Simulation summary

When Cr3Co6InGa2 (space group Immm) is calculated with PBEsol, the net magnetic moment μ is 0.76 μB/atom.

We ran HSE06 on Cu4Fe2SiGeS8 (space group Pm) and found that its net magnetic moment μ is 0.50 μB/atom.

When trigonal SrIrRhO6 (space group P312) is calculated with LDA, the net magnetic moment μ is 0.00 μB/atom.

We ran optB88-vdW on orthorhombic Ni2Ta4S7O5 (space group Amm2) and found that its net magnetic moment μ is 0.05 μB/atom.

When orthorhombic CoCuAu8 (space group Cmmm) is calculated with HSE06 (remark: not the ground state), the net magnetic moment μ is 0.26 μB/atom.

We ran PBEsol on monoclinic Mo2InGaO6 (space group Pm) and found that its net magnetic moment μ is 0.36 μB/atom.

When tetragonal CoPd7 (space group I4/mmm) is calculated with r2SCAN, the net magnetic moment μ is 0.55 μB/atom.

When inverse Heusler Mn2CoSi (space group F-43m) is calculated with OFR2 (remark: doubtful), the net magnetic moment μ is 0.75 μB/atom.

When tetragonal Sc2TiIn3 (space group P4/mmm) is calculated with PBEsol (remark: doubtful: two programs disagree under PBEsol), the net magnetic moment μ is 0.13 μB/atom.

We ran OFR2 on MnCo2Ge (space group Fm-3m) (-0.8% uniaxial strain along [111]) and found that its net magnetic moment μ is 1.25 μB/atom. Experiment gives unstrained MnCo2Ge (Fm-3m) a saturation moment per atom of 1.245 μB (5 K, SQUID magnetometry).

When tetragonal Co3Ga (space group I4/mmm) is calculated with PBEsol, the net magnetic moment μ is 1.01 μB/atom.

When Y6Co4NiPd (space group I4/mmm) (+2.4% uniaxial strain along [100]) is calculated with HISS, the net magnetic moment μ is 0.22 μB/atom.

We ran LDA on monoclinic Pd2CoNi (space group C2/m) and found that its net magnetic moment μ is 0.79 μB/atom.

When LaCo2Al (space group R-3m) is calculated with HSE12s, the net magnetic moment μ is 0.95 μB/atom.

We ran HSE06 on orthorhombic La2Co4Ge3As (space group Amm2) and found that its net magnetic moment μ is 0.70 μB/atom.

When L10 CoPd is calculated with PBEsol, the net magnetic moment μ is 1.11 μB/atom. Experimentally, CoPd (phase not stated) has a saturation moment per atom of 1.16 μB.

We ran PBEsol on orthorhombic Ti3Zn2Cd (space group Cmmm) (constrained to the Ti3Zn2Ga lattice) and found that its net magnetic moment μ is 0.02 μB/atom.

When tetragonal Ba2VS2Se2 (space group I4/mmm) (constrained to the Ba2TaS2Se2 lattice) is calculated with PBEsol, the net magnetic moment μ is 0.13 μB/atom.

When LiFeHf2O6 (space group R3) is calculated with PBEsol, the net magnetic moment μ is 0.50 μB/atom.

We ran LDA on tetragonal VGeO4 (space group I-4) (-1% strain applied along the [001] axis) and found that its net magnetic moment μ is 0.17 μB/atom.

We ran HSE06 on cubic MgTiFe4 (space group F-43m) (remark: doubtful) and found that its net magnetic moment μ is 1.40 μB/atom.

We ran rVV10 on MoPbO2 (space group C2/m) and found that its net magnetic moment μ is 0.00 μB/atom.

We ran LDA on tetragonal Co4Al3Si (space group P4/mmm) and found that its net magnetic moment μ is 0.04 μB/atom.

We ran HISS on tetragonal Sc3CoNi2 (space group P4/mmm) and found that its net magnetic moment μ is 0.24 μB/atom.